{"compound": "MgZr3(111) surface", "space_group": "Pm-3m", "system": "7.7 Å thick film", "method": "DFT-PBE", "average DOS within approximately ±0.2 eV of the Fermi level [states/eV per atom]": 1.635}
{"compound": "PtCuAl4", "space_group": "R-3m", "system": "neutral Al vacancy (4-fold site), 24-atom cell, from the pure elements", "method": "optB88-vdW", "remark": "doubtful: it includes the strain energy of another functional's geometry", "defect formation energy [eV]": 1.8}
{"compound": "ThTi2O6(010) surface", "space_group": "C2/m", "system": "5.7 Å thick film", "method": "DFT-r2SCAN", "IP [eV]": 6.3}
{"compound": "AlBN2(11-20) surface", "space_group": "R3m", "system": "5.7 Å thick film", "method": "PBEsol+D3(BJ)", "calculated band-gap energy [eV]": 2.7}
{"compound": "3R-GaSe", "system": "two-dimensional (2D) nanosheet, N = 3 layers", "measured": "GaSe (R3m): band gap = 3.0 eV (film, doped, 2 layers, 77 K, Scanning tunnelling spectroscopy)", "method": "optB88-vdW", "calculated lowest direct band-gap energy E_dir [eV]": 1.353}
{"compound": "A15 Nb3Ge", "system": "neutral V_Ge defect, 32-atom simulation cell", "method": "DFT-PBEsol", "mean outward NN displacement Δr around the defect [angstrom]": 0.019, "largest host-atom relaxation distance [angstrom]": 0.021}
{"compound": "oP10-FeB4(010) surface", "system": "13.2 Å thick film", "method": "DFT-PBEsol", "vacuum work function [eV]": 5.8}
{"compound": "HfZrSiGeO8", "space_group": "I-4m2", "method": "SevenNet-l3i5 (machine-learned potential)", "cell volume per atom [Å³ per atom]": 12}
{"compound": "BaMg2Tl(110) surface", "space_group": "Fm-3m", "system": "10.8 Å thick film", "method": "DFT-PBEsol", "specific surface energy [J/m²]": 0.4}
{"compound": "LaGaO3", "system": "(100)-oriented film, approximately 8 Å thick", "method": "DFT-PBEsol", "E_vac − E_CBM [eV]": 3.4}
{"compound": "Al2SnO5", "space_group": "Cmcm", "method": "DFT-PBEsol", "mass per unit volume [g/cm3]": 4.757, "average distance from each atom to its closest neighbor [angstrom]": 1.885, "a-axis lattice constant [angstrom]": 3.651, "b-axis length [angstrom]": 9.611, "unit-cell edge length c [angstrom]": 10.05, "Sn–neighbour distance averaged over the 6 closest atoms [angstrom]": 2.067}
{"compound": "TaNS", "space_group": "P4/nmm", "method": "PET-OMat-S (machine-learned potential)", "cell volume per atom [Å³ per atom]": 13}
{"compound": "tetradymite-type Bi2Se2Te", "system": "two-dimensional (2D) nanosheet, N = 3 layers", "method": "r2SCAN+D3(BJ)", "cleavage energy [J/m²]": 0.3}
{"compound": "Zn5S3SeTe", "space_group": "Imm2", "method": "PET-OMat-S (machine-learned potential)", "lowest ω_opt(Γ) (< 0 if imaginary) [cm^-1]": 46.84}
{"compound": "β-LiAsSe2(010) surface", "system": "13.5 Å thick film", "method": "HSE06+D3(BJ)", "E_vac − E_CBM [eV]": 4.4}
{"compound": "BiSbTe3", "space_group": "P21/m", "system": "sheet, 1 layer", "method": "PET-MAD-S 1.6+D3(BJ) (machine-learned potential)", "heat of formation [eV per atom]": -0.2}
{"compound": "Hf4AgCu", "space_group": "C2/m", "system": "(100) surface, 11.3 Å film", "method": "DFT-PBEsol", "vacuum work function [eV]": 4.0}
{"compound": "B1 ZrN(110) surface", "system": "8.1 Å thick film", "method": "DFT-PBE", "specific surface energy [J/m²]": 2.6}
{"compound": "beta-MoSi2", "space_group": "P6222", "system": "(0001) surface, 6.6 Å film", "method": "DFT-PBE", "calculated band-gap energy [eV]": 0.0}
{"compound": "ordered Ga0.5Al0.5Bi", "space_group": "P3m1", "method": "SevenNet-l3i5 (machine-learned potential)", "compression modulus [GPa]": 39}
{"compound": "AgCuAs2S2(100) surface", "space_group": "Pmn2_1", "system": "5.7 Å thick film", "method": "RPBE", "E_vac − E_CBM [eV]": 3.7}
{"compound": "TiSnSe4(110) surface", "space_group": "Imma", "system": "7.8 Å thick film", "method": "DFT-PBE", "IP [eV]": 5.7}
{"compound": "Al3PAs2", "space_group": "Imm2", "system": "neutral V_As defect, 30-atom simulation cell", "method": "DFT-PBE", "mean outward NN displacement Δr around the defect [angstrom]": -0.230, "largest host-atom relaxation distance [angstrom]": 0.500}
{"compound": "β-cristobalite SiO2", "space_group": "I-42d", "measured": "SiO2 (phase not stated): band gap = 9.0 eV (indirect)", "method": "PBE0@PBE", "calculated band-gap energy [eV]": 8.5}